{"formula": "La15Ge9O", "sg": "P63mc", "xc": "r²SCAN", "formation energy [eV per atom]": -1.03}
{"formula": "Sr2TeO5", "sg": "Pnnm", "xc": "r²SCAN", "magnetic moment [μB per atom]": 0.00}
{"formula": "tetragonal Ca2CuFeO3S", "sg": "P4/nmm", "xc": "UppASD on a fit to orders in HSE06", "Néel temperature that the spin dynamics takes [K]": 474, "frequency of the highest magnons at 300 K [THz]": 18.4, "width of the highest magnons' line at 300 K [THz]": 1.9}
{"formula": "Nb2Te5", "sg": "Pnma", "xc": "r2SCAN+rVV10", "formation energy [eV per atom]": -0.48}
{"formula": "MgSc2TaS6", "sg": "C2/m", "xc": "r2SCAN+rVV10", "volume [Å³ per atom]": 20.2}
{"formula": "monoclinic CrSi3", "sg": "C2/m", "xc": "r²SCAN", "volume [Å³ per atom]": 14.3}
{"formula": "AuGaSiF6", "sg": "P3", "xc": "r²SCAN", "formation energy [eV per atom]": -2.69}
{"formula": "Cu2ZnO2", "sg": "Pna21", "xc": "r²SCAN", "volume [Å³ per atom]": 12.0}
{"formula": "trigonal HfO2", "sg": "P-31m", "xc": "r2SCAN+U", "volume [Å³ per atom]": 12.3, "measured": "HfO2 (P21/c): volume 11.53 Å³/atom (diffraction)"}
{"formula": "trigonal Hf2Ni3V5", "sg": "P-3m1", "xc": "r²SCAN", "formation energy [eV per atom]": -0.14}
{"formula": "monoclinic Cs6MgS12Sc4Ti", "sg": "P2/m", "case": "(110) slab", "xc": "r²SCAN", "surface energy [J/m²]": 0.29}
{"formula": "monoclinic O5PtSn3", "sg": "Pm", "xc": "r2SCAN+rVV10", "magnetic moment [μB per atom]": 0.00}
{"formula": "BaMgVF6", "sg": "P312", "xc": "r2SCAN+U", "formation energy [eV per atom]": -3.66}
{"formula": "monoclinic BiO4V", "sg": "C2", "xc": "r²SCAN", "volume [Å³ per atom]": 15.5, "measured": "BiO4V (Pbcn): volume 13.46 Å³/atom (diffraction)"}
{"formula": "monoclinic AlBGaN3", "sg": "Cc", "xc": "r²SCAN", "calculated least direct gap [eV]": 4.48}
{"formula": "monoclinic K3SiTe3", "sg": "C2/m", "case": "(110) slab", "xc": "r²SCAN", "surface energy [J/m²]": 0.24}